First-principles data

As measured, LiO (P63/mmc) at ambient pressure has a volume of 8.47 Å³/atom (diffraction). r2SCAN predicts that LiO (P42/mnm) (at 3 GPa) has a volume of 9.1 Å³ per atom.
PBEsol predicts that SrCaBiI (R3m) has a formation energy of -1.28 eV per atom.
r²SCAN+rVV10 predicts that CaScAg2Pb2 (P-3m1, trigonal) (keeping the CaScCu2Pb2 lattice) has a calculated band gap of 0.00 eV.
TASK predicts that CaWSeO3 (P1, triclinic) (remark: doubtful) has a hole mass (harmonic mean over directions) of 0.935 m_e.
PBEsol gives Ga3AlP2Sb2 (Amm2) (remark: without LO-TO splitting) a highest zone-center phonon frequency of 401 cm⁻¹.
HSE06 gives SrCaSnO4 (Pmc21, orthorhombic) (remark: doubtful) a hole mass (harmonic mean over directions) of 2.558 m_e.
rVV10+SOC predicts that TaSn3S5Se3 (Pm, monoclinic) has a density of states within about 0.4 eV of the Fermi level of 0.206 states/eV per atom.
MACE-MPA-0 (machine-learned potential) gives Ru3Pt2Ni (P4/mmm, tetragonal) ((100) biaxial strain, ε = +1.5%) a lowest optical phonon at the zone centre (negative if imaginary) of 78.88 cm⁻¹.
HSE06 gives Pb6S5 (C2/m, monoclinic) (+2% biaxial strain parallel to (001), zero out-of-plane strain) an energy relative to the unstrained cell of 6.358 meV/atom and a mean in-plane stress, positive in tension of 1.785 GPa.
r2SCAN gives In3SbSe2 (I4/mmm, tetragonal) (uniaxial [110] strain of +2.4%) a lowest optical phonon at the zone centre (negative if imaginary) of -38.86 cm⁻¹.
PBEsol gives ZrRuAg2 (P4/mmm) a bulk modulus of 167 GPa.
PBEsol gives HfGaGe (Imma, orthorhombic) a lowest optical phonon at the zone centre (negative if imaginary) of -78.43 cm⁻¹.